According to r²SCAN+D3, cubic Laves phase LaPt2 has a formation energy of -1.16 eV per atom.

At the revTPSS level, CsCl-type LaAg shows a formation energy of -0.18 eV per atom.

At the HSEsol level, SrMgF4 (space group P21) shows a formation energy of -3.90 eV per atom.

According to HSE06, corrected for spin-orbit coupling, Tl6SI4 (space group #128) has a formation energy of -0.57 eV per atom. As measured, Tl6SI4 (P4/mnc) has a formation enthalpy of -595.1 kJ/mol (298 K, EMF).

At the r²SCAN+rVV10, corrected for spin-orbit coupling level, Bi2CdS4 (space group #12) shows a formation energy of -0.46 eV per atom.

According to revPBE, K6Yb3P5S20 (space group C2/c) has a formation energy of -0.95 eV per atom.

According to r²SCAN+D3, WCl4 (space group C2/m) has a formation energy of -1.09 eV per atom. Measurements on it find a formation enthalpy of -443.1 kJ/mol (298 K).

According to BEEF-vdW, with its ensemble's spread, Ca2Fe2O5 (space group #62) has a formation energy of -2.16 eV per atom. In experiments on it, the formation enthalpy is -511.3 kcal/mol (298 K).

According to r²SCAN+D4, orthorhombic K3SbS4 has a formation energy of -1.07 eV per atom.

According to optB86b-vdW, tetradymite-type Sb2Te2Se (space group #166) has a formation energy of -0.18 eV per atom.

According to rVV10, rocksalt BaO has a formation energy of -2.77 eV per atom. As measured, it has a formation enthalpy of -558 kJ/mol (298 K).

According to revTPSS, AlTi4N3 (space group #194) has a formation energy of -1.56 eV per atom.

At the HSE06+D3 level, ZrSeS (space group #156) shows a formation energy of -1.64 eV per atom.

According to HSE06, pyrite-type OsS2 (space group #205) has a formation energy of -0.54 eV per atom. When it is measured, the formation enthalpy is -146.9 kJ/mol, or -0.5075 eV/atom (cubic, 298 K).

At the RPBE level, LuPd3 (space group #221) shows a formation energy of -0.86 eV per atom.

According to PET-OMATPES (a learned potential that was trained on r²SCAN), at its own relaxed structure and not DFT's, gamma′-Fe4N (space group #221) has a formation energy of -0.07 eV per atom. Measurements on Fe4N (Pm-3m) find a formation enthalpy of -10.7 kJ/mol (298 K).

At the vdW-DF-cx level, TlInP2Se6 (space group #2) shows a formation energy of -0.25 eV per atom.

According to BLYP, α-GeS (remark: it relaxed far from the starting structure) has a formation energy of -0.30 eV per atom. When GeS (Pnma) is measured, the formation enthalpy is -69 kJ/mol (298 K).

According to BEEF-vdW, Heusler Co2TiSn has a formation energy of -0.35 eV per atom. Experiment gives it a formation enthalpy of -154 kJ/mol (powder, 298 K, high-temperature direct synthesis calorimetry).

According to HSE06+D3, AlB2-type NbB2 (space group #191) has a formation energy of -0.88 eV per atom. When it is measured, the formation enthalpy is -246.9 kJ/mol, or -0.853 eV/atom (hexagonal).

According to HSEsol, NaV2O4 (space group C2/c) has a formation energy of -2.54 eV per atom.

At the B3LYP level, NbS2Cl2 (space group C2/m) (remark: it relaxed far from the starting structure) shows a formation energy of -1.17 eV per atom.

At the PBEsol level, AlB2-type VB2 (space group #191) shows a formation energy of -0.80 eV per atom. As measured, VB2 (P6/mmm) has a formation enthalpy of -203.9 kJ/mol (hexagonal).

According to r2SCAN, cubic Sc2O3 (space group Ia-3) has a formation energy of -3.87 eV per atom. As measured, it has a formation enthalpy of -1910.6 kJ/mol.

According to r²SCAN+D4, W5Si3-type Cr5Si3 has a formation energy of -0.22 eV per atom. In the lab, it shows a formation enthalpy of -270 kJ/mol.

According to revPBE, α-WCl6 (remark: it relaxed far from the starting structure) has a formation energy of -0.88 eV per atom. In experiments on it, the formation enthalpy is -142 kcal/mol (298 K).

According to RPBE, hardystonite (Ca2ZnSi2O7) has a formation energy of -2.59 eV per atom.

At the revTPSS level, L10 NbIr shows a formation energy of -0.52 eV per atom.

At the r²SCAN+rVV10 level, NaSi3BO8 (space group #2) shows a formation energy of -2.90 eV per atom.

At the PBE0 level, C15 HfCo2 (space group #227) shows a formation energy of -0.18 eV per atom. In experiments on HfCo2 (Fd-3m), the formation enthalpy is -118 kJ/mol, or -0.408 eV per atom (by direct synthesis calorimetry).

According to r²SCAN+rVV10, corrected for spin-orbit coupling, CaTaO2N (space group Pmc21) has a formation energy of -2.73 eV per atom.

According to LDA, BaV6O11 (space group #194) has a formation energy of -2.77 eV per atom.